Computed values

## ordered Ga0.875Al0.125As0.25Sb0.75 in Pm, #6, +0.8% biaxial strain parallel to (001)
GGA-PBEsol results
volume: 27.3 Å³/atom

## CuGaSi2O6 in R3, #146, -1% biaxial strain parallel to (0001)
r2SCAN meta-GGA results
volume: 8.8 Å³/atom

## CrB-type vanadium monoboride in Cmcm, #63
vdW-DF3-opt2 results
volume: 9.0 Å³/atom
lab value: volume 9.43 Å³/atom (diffraction)

## Ga7N2P5 in I-4m2, #119, [001] axis strained uniaxially by +1.5%
r2SCAN meta-GGA results
volume: 17.5 Å³/atom

## TiVCr in Imma, #74
HSEsol results
volume: 13.5 Å³/atom

## Ba6MgAu in I4/mmm
PET-OMat-S (machine-learned potential) results
volume: 50.3 Å³/atom

## FeV2TeS5 in Cm
vdW-DF results
volume: 21.1 Å³/atom

## Ba3Ge4 in Cmmm, #65, -0.5% biaxial strain parallel to (001)
r2SCAN meta-GGA results
volume: 31.3 Å³/atom
lab value: unstrained Ba3Ge4 (Cmmm): volume 31.12 Å³/atom (diffraction)

## K2CaH4 in I4/mmm, #139
PET-MAD-S 1.6+D3(BJ) (machine-learned potential) results
volume: 19.1 Å³/atom

## C18H12ClN3O3 in P-1, #2, at a pressure of 8 GPa
r²SCAN+D3(BJ) results
volume: 7.7 Å³/atom
lab value: C18H12ClN3O3 (P-1) at ambient pressure: volume 10.51 Å³/atom (293 K, diffraction)

## elemental sulfur (S) in P42/mnm, #136
r²SCAN+rVV10 results
volume: 22.9 Å³/atom
lab value: S (Fddd): volume 25.76 Å³/atom (298 K, diffraction)

## V3NbAl2N2 in P3m1, #156
PET-MAD-S 1.6 (machine-learned potential) results
volume: 12.2 Å³/atom

## Mg2CdZnO4 in Pm, +1.6% uniaxial strain along [100]
GGA-PBEsol results
volume: 12.9 Å³/atom

## HgGa6Al in P4/mmm, at 10 GPa
MS2 results
volume: 16.2 Å³/atom

## GaAl4N2As3 in I-4m2, at 6 GPa
HSE06 hybrid DFT results
volume: 16.0 Å³/atom

## Ta8Co2AlGa in P422, -2% biaxial strain in the (001) plane
r2SCAN meta-GGA results
volume: 15.8 Å³/atom

## LiAu2Al in Fm-3m, #225
TM results
volume: 14.9 Å³/atom

## NbCo2Sn in Fm-3m
GGA-PBEsol results
volume: 14.1 Å³/atom
lab value: volume 14.56 Å³/atom (diffraction)

## GdSbO4 in I41/a
r2SCAN meta-GGA results
volume: 13.0 Å³/atom

## FePt2Ni in P4/mmm
rMS-RPBEl results
volume: 13.4 Å³/atom

## Ta3Si4Ge2 in C2, #5
r2SCAN meta-GGA results
volume: 15.0 Å³/atom

## ordered Pd2CuIn0.5Ga0.5 in I4/mmm, #139
r2SCAN meta-GGA results
volume: 14.6 Å³/atom

## Y6As2SbBi3 in C2/m, #12, [100] axis strained uniaxially by -3%
r2SCAN meta-GGA results
volume: 28.3 Å³/atom

## C2MgN2Se2 in P21/c, #14
rVV10 results
volume: 19.7 Å³/atom